{"formula": "FeZr₆Si₂", "sg": "P31m, #157", "case": "neutral vacant Si site (VSi), 27-atom cell, from the pure elements", "xc": "PET-OMat-S (machine-learned potential)", "formation energy [eV]": 3.30}
{"formula": "Co₂FeScC", "sg": "P4/mmm, #123", "case": "Ni substitutional on Co (NiCo), 1 in 12", "xc": "HSE06", "remark": "doubtful: it includes the strain energy of another functional's geometry", "substitution energy [eV]": -0.51}
{"formula": "SnS₂", "sg": "R-3m, #166", "xc": "HSE06+D3(BJ)", "calculated widest gap near the Fermi level [eV]": 2.162, "calculated gap between filled and empty levels [eV]": 2.162, "experiment": "SnS2 (P-3m1): band gap 2.21 eV (single crystal, grown by chemical vapor transport)"}
{"formula": "Cu₄As", "sg": "I4/m, #87", "case": "(110) surface plane, 12.3 Å film", "xc": "N12", "calculated band gap [eV]": 0.00}
{"formula": "HgBa₂As₂", "sg": "Cmc2₁, #36", "xc": "MS1", "remark": "doubtful: it includes the strain energy of another functional's geometry", "formation energy [eV/atom]": -1.02}
{"formula": "CaBi2O6", "sg": "P42/mnm", "case": "neutral O vacancy (site 1 of 2), 36-atom cell", "xc": "r2SCAN+rVV10", "net spin moment of the cell [μB]": 0.000, "largest spin moment on one atom [μB]": 0.000}
{"formula": "PbSi2C3", "sg": "P3m1", "case": "neutral C vacancy (site 4 of 6), 36-atom cell, from the pure elements", "xc": "rSCAN", "remark": "doubtful: it includes the strain energy of another functional's geometry", "formation energy [eV]": 4.09}
{"formula": "Sc3GaO6", "sg": "R-3", "case": "Hf substituting for Sc, 1 in 12", "xc": "HSE06", "substitution energy [eV]": 2.69}
{"formula": "CsPbBr3", "sg": "Cmcm", "case": "(100) surface, 4.5 Å film", "xc": "PBEsol", "ionization potential [eV]": 5.89, "experiment": "CsPbBr3 (orthorhombic perovskite, Pnma): ionisation energy 6.53 eV (film, UPS with fitted band onset)"}
{"formula": "ScInGaCrO6", "sg": "R3", "xc": "HSE06", "elastic Debye temperature [K]": 601.2}
{"formula": "Zr₂MgAs₂", "sg": "P4/mbm, #127", "case": "(101) surface plane, 12.8 Å film", "xc": "HSE03", "remark": "doubtful: it includes the strain energy of another functional's geometry", "surface energy [J/m2]": 1.60}
{"formula": "AlZn₂NO₂", "sg": "Cmc2₁, #36", "xc": "r2SCAN+D3(BJ)-ATM", "formation energy [eV/atom]": -1.71}
{"formula": "In₂Zn₂O₅", "sg": "R3m, #160", "case": "(11-20) surface plane, 5.2 Å film", "xc": "r2SCAN", "ionization potential [eV]": 5.53}
{"formula": "Zr4NbN4", "sg": "I4/m", "case": "(100) surface, 3.5 Å film", "xc": "HSEsol", "work function [eV]": 2.75}
{"formula": "IrSn4", "sg": "C2/m", "case": "neutral Sn vacancy, 30-atom cell", "xc": "vdW-DF2", "density of states within about 0.4 eV of the Fermi level [states/eV per atom]": 0.449}
{"formula": "GaIn₇Se₅S₃", "sg": "Pm, #6", "case": "freestanding sheet, 2 layers", "xc": "HSE06+D3(BJ)", "remark": "doubtful", "electron affinity [eV]": 4.18}
{"formula": "UBa₂Na₂O₂S₄", "sg": "P-1, #2", "xc": "DD-r2SCANH", "calculated widest gap near the Fermi level [eV]": 3.146, "calculated gap between filled and empty levels [eV]": 3.146}
{"formula": "Cd₇MgSe₆Te₂", "sg": "C2, #5", "case": "Cl substitutional on Se (ClSe) (site 2 of 3), 1 in 18", "xc": "PBEsol", "remark": "doubtful", "substitution energy [eV]": 0.37}
{"formula": "Z-phase CrTaN", "sg": "P4/nmm, #129", "xc": "LDA", "volume [Å³/atom]": 10.7}
{"formula": "NbCuO₃", "sg": "P-1, #2", "case": "(010) surface plane, 18.0 Å film", "xc": "HSE06", "ionization potential [eV]": 5.97}
{"formula": "CaYAgTe3", "sg": "Cmcm", "xc": "PBEsol", "calculated band gap [eV]": 0.60}
{"formula": "NbTiSi₄", "sg": "C2/m, #12", "case": "(001) surface plane, 14.3 Å film", "xc": "HSEsol", "calculated band gap [eV]": 0.00}
{"formula": "SnHfS₂Te₂", "sg": "P3m1, #156", "case": "As substitutional on Te (AsTe) (site 4 of 4), 1 in 12", "xc": "r2SCAN+D3(BJ)", "lattice constant a [Å]": 3.805, "lattice constant c [Å]": 25.48, "mean distance from the doped site to its 3 nearest neighbours [Å]": 2.613, "change in volume per atom [%]": -1.144}
{"formula": "SnCu₂Pd₂", "sg": "C2/m, #12", "case": "(100) surface plane, 12.6 Å film", "xc": "HSE06", "calculated band gap [eV]": 0.00}
{"formula": "SnZrHf₂S₈", "sg": "C2/m, #12", "case": "freestanding sheet, 2 layers", "xc": "LDA", "hole mass (harmonic mean over directions) [m_e]": 0.314}
{"formula": "AgLa₃Mg₂", "sg": "P4/mmm, #123", "case": "(101) surface plane, 11.0 Å film", "xc": "HSE06", "density of states within about 0.2 eV of the Fermi level [states/eV per atom]": 0.790}
{"formula": "CdCuAgSiTe₄", "sg": "I-4, #82", "case": "Ga substitutional on Cd (GaCd), 1 in 5", "xc": "AM05", "remark": "doubtful: it includes the strain energy of another functional's geometry", "substitution energy [eV]": 0.61}
{"formula": "Ti5MnIr6", "sg": "P2/m", "case": "(001) surface, 6.6 Å film", "xc": "HSE06", "remark": "not the ground state", "magnetic moment [μB/atom]": 0.33}
{"formula": "NiSe", "sg": "R-3m, #166", "case": "freestanding sheet, 4 layers", "xc": "LDA", "calculated band gap [eV]": 0.00}
{"formula": "PtScMg", "sg": "Pnma, #62", "case": "(001) surface plane, 16.5 Å film", "xc": "HISS", "remark": "doubtful: it includes the strain energy of another functional's geometry", "surface energy [J/m2]": 1.33}
{"formula": "PtZnLa₂O₆", "sg": "R-3, #148", "case": "(11-20) surface plane, 11.4 Å film", "xc": "PBEsol", "calculated band gap [eV]": 0.68}
{"formula": "InCuO₃", "sg": "R3m, #160", "case": "F substitutional on O (FO) (site 3 of 3), 1 in 21", "xc": "r2SCAN", "lattice constant a [Å]": 3.393, "lattice constant c [Å]": 17.09, "mean distance from the doped site to its nearest neighbour [Å]": 2.160, "change in volume per atom [%]": 0.860}